Calculated properties

Crystal & Space group & System & Method & Remark & Workfunction [eV] & lab value \\
\hline
LaAg2 & Imma & (110) surface, 6.0 Å film & DFT-PBEsol & - & 3.37 & - \\
(101)-oriented CuO surface & P4$_2$/mmc, #131 & 10.2 Å thick & RPBE & - & 4.81 & CuO (C2/c): work function = 5.34 eV (photoelectric threshold of semiconductor, surface possibly not fully clean) \\
ordered Ta$_{0.5}$Nb$_{0.5}$Te$_{0.25}$Se$_{1.75}$ & - & two-dimensional crystal & DFT-PBEsol & doubtful & 4.89 & - \\
(100)-oriented Ni$_2$InSb surface & Pmn2$_1$, #31 & 3.8 Å thick & DFT-PBE & - & 4.25 & - \\
Nb2As3P & Cm & (010) surface, 5.0 Å film & r2SCAN+D3(BJ) & - & 4.40 & - \\
(110)-oriented CoTi surface & Pm$\bar{3}$m, #221 & 8.3 Å thick & DFT (LDA) & doubtful & 4.22 & - \\
Ga & - & thin (010)-oriented layer, thickness: approx. 12 Å & DFT-PBE & - & 4.36 & - \\
(0001)-oriented trigonal Te surface & - & 7.9 Å thick & DFT-PBE & - & 4.60 & Te (A8, P3121): work function = 4.73 eV (thermionic) \\
GeSb2Se2Te2 & R3m & sheet, 2 layers & DFT (LDA) & doubtful & 5.49 & - \\
(10$\bar{1}$0)-oriented NiAs-type CrTe surface & - & 10.5 Å thick & DFT (LDA) & - & 4.66 & - \\
(001)-oriented NiB surface & Cmcm, #63 & 10.4 Å thick & DFT-PBEsol & - & 5.30 & - \\
4H-NbSe$_2$ & - & two-dimensional crystal, layer count 1 & rev-vdW-DF2 & - & 5.71 & NbSe2 (P63/mmc): work function = 5.9 eV \\
(001)-oriented MnP-type PtGe surface & - & 6.2 Å thick & DFT-PBE & - & 4.60 & - \\
CaNiZnP2 & I-4m2 & (100) surface, 5.8 Å film & DFT-r2SCAN & - & 4.19 & - \\
(010)-oriented alpha-ZrSi surface & Pnma, #62 & 5.7 Å thick & DFT-PBE & - & 3.87 & - \\
(11$\bar{2}$0)-oriented FePd surface & R$\bar{3}$m, #166 & 5.3 Å thick & DFT-PBEsol & - & 4.52 & - \\
(010)-oriented Y$_3$Ru surface & Pnma, #62 & 13.6 Å thick & DFT-HSE06 & - & 2.73 & - \\
GeSb$_2$Se$_4$ & - & As replacing Se (next to 3 Sb) in a sheet, doped with 6.25% arsenic, biaxially strained in-plane by +2.4% & rev-vdW-DF2 & doubtful & 5.84 & - \\
(110)-oriented ordered Hg$_{0.5}$Zn$_{0.5}$O surface & Cmmm, #65 & 12.2 Å thick & DFT-PBE & - & 5.68 & - \\
(100)-oriented TiNbO$_4$ surface & Cmmm, #65 & 9.9 Å thick & DFT-PBEsol & - & 4.78 & - \\
(110)-oriented NbAs surface & I4$_1$md, #109 & 8.5 Å thick & DFT-PBE & - & 3.98 & - \\
Hf3ZrCN & Amm2 & (010) surface, 3.8 Å film & DFT-r2SCAN & - & 3.68 & - \\
GeSe & - & Cu replacing Ge in a sheet, site fraction 1/16 & revPBE & - & 4.55 & - \\
Cd & - & (111) film, about 13 Å thick & DFT-PBEsol & - & 4.16 & - \\